Q: What does rVV10 give for SiTeBr2 (C2/m, no. 12)?
A: The cell volume per atom is 28.8 Å³/atom.

Q: What does GFN1-xTB (tight binding) give for Ga4N3As (R3m, no. 160)?
A: The cell volume per atom is 15.6 Å³/atom.

Q: What does GFN1-xTB (tight binding) give for rock-salt GaN (Fm-3m)?
A: The cell volume per atom is 11.0 Å³/atom.
When GaN (P63mc) is measured, the volume is 11.52 Å³/atom (diffraction).

Q: What does GGA-PBEsol give for LiAgB2C2 (P-3m1, no. 164)?
A: The cell volume per atom is 8.7 Å³/atom.